DFT results

Compound; Symmetry; Case; observed; Functional; Remark; Result
Ba1 I1 O6 Rh1; P312, trigonal; under an applied pressure of 15 GPa; -; hybrid DFT (HSE06); -; "lattice constant c 5.376 Å; density 6.363 g/cm³; shortest distance from Ba to its first shell of neighbours 2.511 Å; longest distance from Ba to its first shell of neighbours 2.511 Å; change in volume -11.07 %"
B1 Fe3; I-42m, tetragonal; biaxially strained by -2.4% in the (100) plane; unstrained B1 Fe3 (tetragonal, I-4): density 7.3 g/cm³ (theoretical density); DFT (PBEsol); -; "lattice constant c 4.045 Å; density 8.259 g/cm³; mean distance to the nearest neighbour 2.091 Å; shortest distance from Fe to its first shell of neighbours 2.079 Å; longest distance from Fe to its first shell of neighbours 2.812 Å; strain normal to the (100) plane 2.268 %"
Nb1 Ni1 Ru2; P4/mmm, tetragonal; biaxially strained by -2.4% in the (100) plane; -; DFT (r2SCAN); -; "lattice constant c 3.634 Å; density 10.98 g/cm³; mean distance to the nearest neighbour 2.609 Å; shortest distance from Ru to its first shell of neighbours 2.609 Å; longest distance from Ru to its first shell of neighbours 2.715 Å; strain normal to the (100) plane 2.390 %"
Bi2 Cs2 Lu2 S1; I4/mmm, tetragonal; uniaxially strained by +2.4% along [100]; -; DFT (r2SCAN); -; "lattice constant c 19.77 Å; density 6.550 g/cm³; mean distance to the nearest neighbour 3.071 Å; shortest distance from S to its first shell of neighbours 2.576 Å; longest distance from S to its first shell of neighbours 2.652 Å; mean transverse strain -0.411 %"
Ag1 F6 Pt1; R-3, rhombohedral; uniaxially strained by +1% along [1-100]; -; DFT (r2SCAN); -; "lattice constant c 14.64 Å; density 6.352 g/cm³; mean distance to the nearest neighbour 1.976 Å; shortest distance from F to its first shell of neighbours 1.935 Å; longest distance from F to its first shell of neighbours 1.936 Å; mean transverse strain -0.380 %"
Fe1 Ti5 Zn4; P4/mmm, tetragonal; -; -; DFT (PBEsol); doubtful; lattice constant c 16.16 Å
Am1 N1 Te1; P4/nmm, tetragonal; -; -; rVV10; doubtful; lattice constant c 7.900 Å
As7 In8 Sb1; R3, rhombohedral; uniaxially strained by +1.5% along [11-20]; -; DFT (PBEsol); -; "lattice constant c 12.88 Å; density 6.140 g/cm³; mean distance to the nearest neighbour 2.647 Å; shortest distance from In to its first shell of neighbours 2.630 Å; longest distance from In to its first shell of neighbours 2.856 Å; mean transverse strain -0.412 %"
Co12 Nb1 Ta1 Ti2; P4/mmm, tetragonal; uniaxially strained by +1.6% along [100]; -; DFT (r2SCAN); -; "lattice constant c 3.553 Å; density 9.753 g/cm³; mean distance to the nearest neighbour 2.507 Å; shortest distance from Co to its first shell of neighbours 2.495 Å; longest distance from Co to its first shell of neighbours 2.571 Å; mean transverse strain -0.518 %"
Fe4 Ir1; I4/m, tetragonal; biaxially strained by -1.2% in the (100) plane; -; DFT (PBEsol); -; "lattice constant c 2.801 Å; density 11.86 g/cm³; mean distance to the nearest neighbour 2.435 Å; shortest distance from Ir to its first shell of neighbours 2.523 Å; longest distance from Ir to its first shell of neighbours 2.858 Å; strain normal to the (100) plane 1.240 %"
alpha-PbO; P4/nmm, tetragonal; uniaxially strained by -2% along [100]; "unstrained PbO (P4/nmm): a = 3.974, c = 5.022 Å (295 K, diffraction); unstrained PbO (α, P4/nmm): density 9.13 g/cm³"; r2SCAN+rVV10; -; "lattice constant c 5.013 Å; density 9.347 g/cm³; mean distance to the nearest neighbour 2.303 Å; shortest distance from Pb to its first shell of neighbours 2.303 Å; longest distance from Pb to its first shell of neighbours 2.328 Å; mean transverse strain 1.016 %"
AuBiTe; C2/c; +2.4% biaxial strain in the (001) plane; -; hybrid DFT (HSE06); doubtful: two programs disagree under PBEsol; lattice constant c 12.71 Å